Task: estimate the r²SCAN+U+rVV10 result for ZrMnRbF$_7$ (space group No. 63).
Answer: volume 14.9 Å³/atom
As measured, ZrMnRbF7 (P21/m) has a volume of 15.07 Å³/atom (293 K, diffraction).

Q: What does DFT-r2SCAN give for AlFeN$_2$ (space group No. 115)?
A: The volume is 10.8 Å³/atom.

Q: What does r²SCAN+rVV10 give for Cs$_4$OAt$_2$ (space group No. 55)?
A: The volume is 47.2 Å³/atom.

Q: What does DFT-HSE06 give for zinc-blende ScN?
A: The volume is 14.4 Å³/atom.
In the lab, ScN (Fm-3m) shows a volume of 11.46 Å³/atom (diffraction).

Task: estimate the DFT-r2SCAN result for BiLiS$_2$ (space group No. 166).
Answer: volume 21.5 Å³/atom

Q: What does DFT-r2SCAN give for HfAl$_2$O$_5$ (space group No. 63)?
A: The volume is 11.0 Å³/atom.

Q: What does DFT-r2SCAN give for MnCr$_3$B$_8$ (space group No. 6)?
A: The volume is 7.7 Å³/atom.

Task: estimate the DFT-r2SCAN result for Cu$_3$MgH (space group No. 221).
Answer: volume 10.9 Å³/atom

Q: What does DFT-r2SCAN give for NbHfSr$_2$O$_6$ (space group No. 12)?
A: The volume is 13.4 Å³/atom.

Q: What does DFT-HSE06 give for SnGaNaP$_2$ (space group No. 186)?
A: The volume is 23.1 Å³/atom.

Task: estimate the DFT-r2SCAN result for Ta$_2$YO$_5$N (space group No. 7).
Answer: volume 12.3 Å³/atom

Task: estimate the r²SCAN+rVV10 result for P2S3 (space group C2).
Answer: volume 23.1 Å³/atom

Task: estimate the r²SCANh result for La$_8$N$_7$F$_{11}$ (space group No. 12).
Answer: volume 16.6 Å³/atom

Q: What does r²SCAN+rVV10 give for NiPtS2 (space group Pmna)?
A: The volume is 16.9 Å³/atom.

Task: estimate the DFT-r2SCAN result for Y2MnO5 (space group C2/m).
Answer: volume 12.8 Å³/atom

Q: What does DFT-r2SCAN give for Ta$_4$C$_3$SCl (space group No. 160)?
A: The volume is 13.9 Å³/atom.

Task: estimate the r²SCAN+rVV10 result for ordered InSe$_{0.25}$S$_{0.75}$ (space group No. 31).
Answer: volume 30.2 Å³/atom

Q: What does DFT-r2SCAN give for Cd$_2$Si$_3$Se$_4$S$_4$ (space group No. 81)?
A: The volume is 25.1 Å³/atom.

Q: What does r²SCAN+rVV10 give for RaHfSe3 (space group P63/mmc)?
A: The volume is 28.8 Å³/atom.

Q: What does DFT-PBEsol give for Cu$_6$RhMg$_4$Si$_6$ (space group No. 229)?
A: The volume is 14.1 Å³/atom.

Task: estimate the DFT-r2SCAN result for Nb$_3$LiO$_8$ (space group No. 14).
Answer: volume 11.5 Å³/atom
When it is measured, the volume is 11.39 Å³/atom (diffraction).

Task: estimate the DFT-r2SCAN result for BaCu2O4 (space group Cmmm).
Answer: volume 15.7 Å³/atom

Q: What does DFT-HSE06 give for ordered Hg$_{0.25}$Cd$_{0.5}$Zn$_{0.25}$Sb (space group No. 7)?
A: The volume is 28.3 Å³/atom.

Q: What does DFT-HSE06 give for GeS2 (space group I-42d)?
A: The volume is 24.7 Å³/atom.
Experimentally, GeS2 (I-42d) has a volume of 22.88 Å³/atom (diffraction).

Task: estimate the HSE06+D3 result for LiBe5NOF12 (space group P1).
Answer: volume 11.8 Å³/atom

Q: What does DFT-HSE06 give for rhombohedral ZnCs₄P₂ (space group R3̄m, rhombohedral)?
A: The volume is 43.7 Å³/atom.

Task: estimate the DFT-r2SCAN result for orthorhombic ZnGeN$_2$.
Answer: volume 11.4 Å³/atom
Measurements on it find a volume of 11.40 Å³/atom (diffraction).

Task: estimate the DFT-HSE06 result for Mg$_2$AsI$_6$Br (space group No. 2).
Answer: volume 39.1 Å³/atom

Q: What does DFT-HSE06 give for Pd$_3$Sr$_2$O$_8$ (space group No. 166)?
A: The volume is 13.8 Å³/atom.

Task: estimate the DFT-r2SCAN result for Co$_{20}$TaHf$_2$B$_6$ (space group No. 225).
Answer: volume 10.2 Å³/atom

Task: estimate the DFT-r2SCAN result for Ga$_{10}$Pt$_3$Ru$_3$ (space group No. 118).
Answer: volume 15.3 Å³/atom

Task: estimate the DFT-r2SCAN result for pyrochlore Ti$_2$Y$_2$O$_7$.
Answer: volume 11.7 Å³/atom
Experimentally, Ti2Y2O7 (Fd-3m) has a volume of 11.70 Å³/atom (293 K, diffraction).